{"compound": "W7Ta", "space_group": "C2/m", "method": "r²SCAN", "mass per unit volume [g/cm³]": 18.91, "average distance from each atom to its closest neighbor [Å]": 2.745, "lattice constant a [Å]": 5.514, "cell parameter along the b axis [Å]": 9.010, "conventional unit-cell parameter β [°]": 109.4, "Ta-site bond length averaged over the 8 nearest neighbours [Å]": 2.763}
{"compound": "Fe2Co3Ag3", "space_group": "P4mm", "method": "PBE", "E_f [eV per atom]": 0.23}
{"compound": "h-TiAl2", "system": "uniaxially strained by +1% along [010]", "method": "PBEsol", "computed VBM–CBM gap [eV]": 0.00}
{"compound": "Au2Pd2SnSb", "space_group": "Pmm2", "method": "PBEsol", "mass per unit volume [g/cm³]": 11.20, "average distance from each atom to its closest neighbor [Å]": 2.668, "lattice constant a [Å]": 4.437, "cell parameter along the b axis [Å]": 4.850, "lattice parameter c [Å]": 11.67, "Pd-site bond length averaged over the 4 nearest neighbours [Å]": 2.702}
{"compound": "SnCdSeTe", "space_group": "P4/mmm", "method": "PET-OMAD-S (machine-learned potential)", "cell volume per atom [Å³ per atom]": 26.6}
{"compound": "hcp Co", "space_group": "P63/mmc", "system": "at 20 GPa", "method": "PET-OMat-S (machine-learned potential)", "cell volume per atom [Å³ per atom]": 9.5, "lab value": "Co (P63/mmc) at ambient pressure: volume 11.08 Å³/atom (diffraction)"}
{"compound": "Ga5AlP6", "space_group": "P3m1", "system": "uniaxially strained by +0.5% along [1-100]", "method": "HSE06@PBE", "computed VBM–CBM gap [eV]": 2.09}
{"compound": "NaBiO2", "space_group": "C2/c", "method": "revPBE", "remark": "doubtful: it includes the strain energy of another functional's geometry", "E_f [eV per atom]": -1.27}
{"compound": "MoSeTe", "space_group": "P-6m2", "system": "P-6m2 ordered phase, 0% dissimilar pairs", "method": "rev-vdW-DF2", "lattice constant a [Å]": 3.416, "lattice parameter c [Å]": 13.54, "mass per unit volume [g/cm³]": 7.345, "average distance from each atom to its closest neighbor [Å]": 2.638}
{"compound": "Cd2TiSnO6", "space_group": "R3", "system": "biaxially strained by +1% in the (0001) plane", "method": "PBEsol", "elastic strain energy [meV per atom]": 2.124, "average in-plane stress (tensile positive) [GPa]": 3.035}
{"compound": "anatase TiO2", "space_group": "I41/amd", "system": "+0.75% biaxial strain in the (001) plane", "method": "CHGNet 0.3.0 (machine-learned potential)", "cell volume per atom [Å³ per atom]": 11.8, "lab value": "unstrained TiO2 (I41/amd): volume 12.01 Å³/atom (diffraction)"}
{"compound": "ScAg2", "space_group": "P6/mmm", "system": "at 3 GPa", "method": "SevenNet-0 (machine-learned potential)", "cell volume per atom [Å³ per atom]": 19.1}
{"compound": "Ta6O13", "space_group": "C2/m", "system": "+0.8% biaxial strain in the (001) plane", "method": "PBE", "electronic density of states near the Fermi level (within about 0.4 eV) [states/eV per atom]": 0.286, "elastic strain energy [meV per atom]": 2.021, "average in-plane stress (tensile positive) [GPa]": 3.136}
{"compound": "ordered GaP0.5As0.5", "space_group": "Pmn2_1", "method": "PBEsol", "hole effective mass mh* harmonically averaged over directions [m₀]": 0.167}
{"compound": "YCuSe2", "space_group": "P2_1/c", "system": "biaxially strained by +3% in the (100) plane", "method": "PET-OMat-S+D3(BJ) (machine-learned potential)", "elastic strain energy [meV per atom]": 13.14, "average in-plane stress (tensile positive) [GPa]": 3.291}
{"compound": "AlVGe2", "space_group": "R3m", "method": "PBEsol", "E_f [eV per atom]": 0.35}
{"compound": "Th2CoN3", "space_group": "Immm", "method": "r²SCAN", "computed VBM–CBM gap [eV]": 0.00}
{"compound": "ZrMg", "space_group": "Pm-3m", "method": "PET-OMAD-S (machine-learned potential)", "cell volume per atom [Å³ per atom]": 21.1}
{"compound": "MgO", "space_group": "P63mc", "method": "PBE", "static dielectric constant ε0": 6.0, "lab value": "MgO (phase not stated): static permittivity 9.8 (single crystal, 80 K, at 8 GHz)"}
{"compound": "HfTaAl2", "space_group": "P3m1", "method": "PET-MAD-S 1.6 (machine-learned potential)", "remark": "without LO-TO splitting", "highest Γ-point phonon frequency [cm⁻¹]": 377}
{"compound": "ordered Sc0.75In0.25N", "space_group": "R-3m", "method": "r2SCAN+D3(BJ)", "hole effective mass mh* harmonically averaged over directions [m₀]": 0.409}
{"compound": "Ag3AsO3", "space_group": "R3c", "method": "SevenNet-0 (machine-learned potential)", "elastic stiffness c44 [GPa]": 17.60, "VRH Poisson's ratio": 0.367, "longitudinal wave speed cL in a polycrystal [km s⁻¹]": 3.512, "polycrystalline shear wave velocity [km s⁻¹]": 1.608, "Debye temperature ΘD from the average sound velocity [K]": 221.1}
{"compound": "TiMoS3Se", "space_group": "P3m1", "method": "LDA", "Hill-averaged shear modulus GH [GPa]": 27.02, "Hill-averaged Young's modulus [GPa]": 70.08, "elastic stiffness c11 [GPa]": 172.9, "elastic stiffness c12 [GPa]": 68.07, "elastic stiffness c13 [GPa]": 16.99, "elastic stiffness c33 [GPa]": 59.81}
{"compound": "LaBiAl2O6", "space_group": "P4/mmm", "method": "PBE", "computed Eg (direct) [eV]": 3.134}